First-principles data

We ran GGA-PBEsol on PbZrO3 (space group Amm2) ((001)-plane biaxial strain: +3%) and found that its volume per atom is 15 Å³ per atom. In experiments on unstrained PbZrO3 (Amm2), the volume is 14.36 Å³/atom (diffraction). We ran GGA-PBE on CoNi3Si8 (space group Cmmm) (uniaxial [001] strain of +1.5%) and found that its volume per atom is 13 Å³ per atom. When Co2GeSi (space group P21) is calculated with PET-MAD-S 1.6+D3(BJ) (machine-learned potential), the volume per atom is 11 Å³ per atom. We ran r²SCAN on PbBi5 (space group P-62m) (under an applied pressure of 4.5 GPa) and found that its volume per atom is 29 Å³ per atom. We ran SevenNet-0 (machine-learned potential) on BaPbZr2O6 (space group Pmm2) (uniaxial [010] strain of -0.5%) and found that its volume per atom is 15 Å³ per atom. We ran GGA-PBE on AgMo3 (space group Cmmm) and found that its volume per atom is 16 Å³ per atom. We ran GGA-PBEsol on WCoNi2 (space group F-43m) and found that its volume per atom is 12 Å³ per atom. We ran GGA-PBEsol on CaCd2PSb (space group P3m1) and found that its volume per atom is 25 Å³ per atom. We ran PBE+D3(BJ) on Ga2TeSe (space group P3m1) (-2.4% biaxial strain in the (0001) plane) and found that its volume per atom is 26 Å³ per atom. We ran optB88-vdW on Sc2Ge2Te5 (space group P-3m1) and found that its volume per atom is 29 Å³ per atom. We ran GGA-PBEsol on CoPt2NiSi4 (space group Pm) (uniaxial [001] strain of -3%) and found that its volume per atom is 13 Å³ per atom. We ran Stillinger-Weber (force field) on Hg2STe (space group P3m1) and found that its volume per atom is 29 Å³ per atom. When cubic InN is calculated with MACE-MPA-0 (machine-learned potential), the volume per atom is 16 Å³ per atom. Measurements on InN (P63mc) find a volume of 15.39 Å³/atom (diffraction). We ran PET-OMAD-S+D3(BJ) (machine-learned potential) on In2GaAlS6 (space group R3) (under an applied pressure of 1 GPa) and found that its volume per atom is 19 Å³ per atom. We ran GGA-PBE on cubic Na3SbSe4 (space group I-43m) and found that its volume per atom is 27 Å³ per atom. As measured, it has a volume of 26.38 Å³/atom (diffraction). When tetragonal PbTiO3 (space group P4mm) is calculated with SCAN, the volume per atom is 13 Å³ per atom. Experimentally, it has a volume of 12.68 Å³/atom (298 K, diffraction). When vacancy-ordered double perovskite K2SnCl6 (space group Fm-3m) is calculated with WC, the volume per atom is 28 Å³ per atom. As measured, K2SnCl6 (Fm-3m) has a volume of 27.45 Å³/atom (diffraction). We ran GGA-PBE on NiFe (space group C2/m) ((100)-plane biaxial strain: -0.75%) and found that its volume per atom is 11 Å³ per atom. When unstrained NiFe (P4/mmm) is measured, the volume is 11.49 Å³/atom (diffraction). When Ti2Nb3VN6 (space group P3m1) ((0001)-plane biaxial strain: +1%) is calculated with GGA-PBEsol, the volume per atom is 10 Å³ per atom. We ran LDA on ScAs (space group F-43m) and found that its volume per atom is 27 Å³ per atom. In experiments on ScAs (Fm-3m), the volume is 20.39 Å³/atom (diffraction). When rock-salt AgCl (space group Fm-3m) (-3% biaxial strain in the (110) plane) is calculated with GGA-PBEsol, the volume per atom is 20 Å³ per atom. Experiment gives unstrained AgCl (Fm-3m) a volume of 21.33 Å³/atom (diffraction). When NaInF4 (space group R-3m) is calculated with GGA-PBEsol, the volume per atom is 13 Å³ per atom. When B2 CsCl ((111)-plane biaxial strain: -1.5%) is calculated with r²SCAN, the volume per atom is 35 Å³ per atom. In experiments on unstrained CsCl (Pm-3m), the volume is 34.84 Å³/atom (diffraction). When PtMn (space group P4/mmm) (+3% uniaxial strain along [001]) is calculated with GGA-PBEsol (remark: doubtful: the run may have ended in a false, metastable or unconverged electronic or spin state), the volume per atom is 14 Å³ per atom. Experiment gives unstrained PtMn (P4/mmm) a volume of 14.66 Å³/atom (diffraction).